First-principles data

ordered Hf0.5Zr0.5N [P4/mmm, no. 123]; optB88-vdW; electronic density of states near the Fermi level (within about 0.2 eV) 0.312 states/eV per atom; average vF 9.999 10⁵ m/s
Al3PAs2 [Imm2], -1% uniaxial strain along [010]; PBE+D3; harmonic mean of the directional hole effective masses 0.275 m0
pyrochlore Sb2Pb2O7, uniaxial strain ε = -1% along [110]; DFT-PBE; total energy per atom referenced to zero strain -1.054 meV per atom; uniaxial stress (tension positive) -2.477 GPa
ordered Ta0.5Nb0.5P [P3m1, no. 156]; rev-vdW-DF2; calculated energy band gap 0.00 eV
BiSbTe3, free-standing 2D crystal, +3.2% in-plane biaxial strain; PBE+D3(BJ); total energy per atom referenced to zero strain 14.13 meV per atom; average in-plane stress (tensile positive) 2.099 N/m
GeHf5N8 [Pm, no. 6]; LAK (remark: doubtful); CBM effective mass 0.46 m0
Fe2Co3PtNi6 [Pm, no. 6], biaxially strained by -1% in the (010) plane; optB88-vdW; electronic density of states near the Fermi level (within about 0.4 eV) 1.067 states/eV per atom; spin polarization near the Fermi level -49.03 %; largest local magnetic moment (spin contribution) 2.767 μB
Ni3Cd3Te4 [Pm, no. 6], -2.4% (010) biaxial strain, out-of-plane dimension fixed; DFT-PBEsol; average nearest-neighbor distance 2.556 Å; smallest first-neighbour distance of cadmium 2.530 Å; longest Cd bond length in the first coordination shell 3.452 Å
TaMo3 [P2/m, no. 10]; AM05; electronic density of states near the Fermi level (within about 0.2 eV) 0.435 states/eV per atom; average vF 7.300 10⁵ m/s
CrPtS4 [P2/m, no. 10], uniaxial strain ε = +1.5% along [001]; rev-vdW-DF2; volume per atom 17.6 Å^3/atom
MgGaAlSe4 [I-4, no. 82]; AM05; volume per atom 25.6 Å^3/atom
LaTaO4 [C2/c]; PET-OMat-S (machine-learned potential); volume per atom 14.1 Å^3/atom; vs experiment: LaTaO4 (Cmc21): volume = 13.61 Å³/atom (diffraction)
ordered In0.75Ga0.25P [P-4m2, no. 115], biaxially strained by +0.8% in the (001) plane; HSE06@PBE; calculated smallest valence-to-conduction band gap at the same k-point 1.241 eV; vs experiment: In0.75Ga0.25P (P63mc): band gap = 1.6 eV (nanostructure, 10 K, photoluminescence assigned to band-to-band emission)
Ag3Ge [Pm-3m, no. 221]; PET-OMat-S (machine-learned potential); volume per atom 17.9 Å^3/atom
ordered Hf0.4Zr0.6O2 [R-3m, no. 166], uniaxial strain ε = -1% along [0001]; DFT-PBE; volume per atom 11.0 Å^3/atom
CuAlTe2 (copper aluminium ditelluride) [P3m1, no. 156], biaxially strained by -1% in the (0001) plane; DFT (LDA) (remark: without LO-TO splitting); highest-frequency Γ mode without LO–TO splitting 371 cm-1